Task: estimate the PBEsol result for NaLiSe in F-43m.
Answer: static permittivity 8.2

Task: estimate the PBEsol result for Li3Y2ScS3Te3 in P31m.
Answer: static permittivity 13.5

Q: What does PBEsol give for magnesium metagermanate in C2/m?
A: The static permittivity is 8.6.
In the lab, MgGeO3 (Pbca) shows a static permittivity of 6.8 (polycrystal, microwave dielectric measurement).

Q: What does PBEsol give for InGaAl4P2As4 in Cm (+2% biaxial strain in the (100) plane) (remark: doubtful)?
A: The static permittivity is 12.8.

Q: What does PBEsol give for AgNaSn2I6 in R3?
A: The static permittivity is 28.3.

Task: estimate the PBEsol result for potassium hexafluorotantalate in R-3m.
Answer: static permittivity 10.0

Task: estimate the r2SCAN result for Mg2SnSiAs4 in I-4.
Answer: static permittivity 11.6

Q: What does PBEsol give for Y2Pd2O5 in P42/m?
A: The static permittivity is 18.9.

Task: estimate the LDA result for TaS2H in R3m.
Answer: static permittivity 10.5

Q: What does PBEsol give for CaLa2ZrO6 in R3 (on the lattice of SrLa2ZrO6)?
A: The static permittivity is 23.5.

Q: What does r2SCAN give for Fr2NbOF5 in I4mm (-3% uniaxial strain along [100])?
A: The static permittivity is 6.3.

Task: estimate the r2SCAN result for Ca4BiS2Br in I4/mmm.
Answer: static permittivity 18.7

Q: What does PBEsol give for MgZn2CdS3Se in Cm?
A: The static permittivity is 9.0.

Task: estimate the PBEsol result for CaZnC2N4 in R-3m (1 + 1 superlattice).
Answer: static permittivity 16.3

Task: estimate the PBEsol result for Tl3VSe4 in I-43m (+4.5% biaxial strain in the (111) plane).
Answer: static permittivity 24.9

Q: What does r2SCAN give for thallium(I) iodide in Fm-3m?
A: The static permittivity is 16.8.
As measured, TlI (orthorhombic, Cmcm) has a static permittivity of 20.7 (293 K, at 10 kHz).

Q: What does PBEsol give for BeCdZn2S4 in R3m?
A: The static permittivity is 9.2.

Task: estimate the PBEsol result for LiF in P63/mmc.
Answer: static permittivity 6.6
Experiment gives LiF (phase not stated) a static permittivity of 8.9 (at 10 GHz, extrapolated from powder-resin mixtures with Lichtenecker's law, density corrected, powder-resin mixture measurements).

Task: estimate the PBEsol result for CdMg5S5Se in P3m1.
Answer: static permittivity 7.2

Task: estimate the r2SCAN result for calcium peroxide in Immm.
Answer: static permittivity 8.9

Task: estimate the r2SCAN result for BaSrTe2 in P4/mmm.
Answer: static permittivity 11.8

Q: What does PBEsol give for Cs2SeSO5 in P1?
A: The static permittivity is 6.4.

Q: What does PBEsol give for Ag2TlBiCl6 in R3?
A: The static permittivity is 14.0.

Task: estimate the LDA+U result for K2HfTeO6 in Fm-3m.
Answer: static permittivity 16.3

Q: What does PBEsol give for YGe2NbO8 in I-4m2?
A: The static permittivity is 16.7.

Q: What does PBEsol give for α-magnesium sesquicarbide (-1.2% biaxial strain in the (001) plane)?
A: The static permittivity is 10.4.

Task: estimate the PBEsol result for CaBiS2Br in C2/m (+3% biaxial strain in the (010) plane).
Answer: static permittivity 19.6

Q: What does PBEsol give for Sr2In2O5 in C2/m?
A: The static permittivity is 15.1.

Q: What does PBEsol give for Ti2Rh2AsP in P-4m2 (on the lattice of Zr2Rh2AsP) (remark: doubtful)?
A: The static permittivity is 30.6.

Q: What does r2SCAN+D3(BJ)-ATM give for LiGaSe2 in I-42d?
A: The static permittivity is 8.0.

Q: What does r2SCAN give for CaMgTl2BrCl5 in P1 (at 4 GPa)?
A: The static permittivity is 11.5.

Q: What does r2SCAN give for RbRhS2 in P-3m1?
A: The static permittivity is 10.8.